Calculated properties

With r2SCAN, we obtain for ZrSi2 (Cmcm) (-1.5% uniaxial strain along [100]) a volume of 17 Å3/atom. Experiment gives unstrained ZrSi2 (Cmcm) a volume of 16.71 Å³/atom (diffraction).

With MACE-MPA-0 (machine-learned potential), we obtain for ordered Mg0.5Cd0.5Se (I-42d) a volume of 29 Å3/atom.

Calculations on BaSrCdP2 (Cmc21) with HSE06 yield a volume of 29 Å3/atom.

With r²SCAN0+SOC, we obtain for ordered GaP0.2As0.2Sb0.6 (R3m) a volume of 25 Å3/atom.

Calculations on Sc2NiIn (P4/mmm) with HSE06 yield a volume of 19 Å3/atom.

With r2SCAN, we obtain for BeHg4Se5 (I-4) (biaxial ε_∥ = +1%, (001) plane) a volume of 27 Å3/atom.

With SevenNet-l3i5 (machine-learned potential), we obtain for ordered In0.5Ga0.25Al0.25Sb0.75P0.25 (Cm) a volume of 31 Å3/atom.

Calculations on SrAl2C2 (P-3m1) (+0.8% biaxial strain in the (0001) plane) with r2SCAN yield a volume of 14 Å3/atom.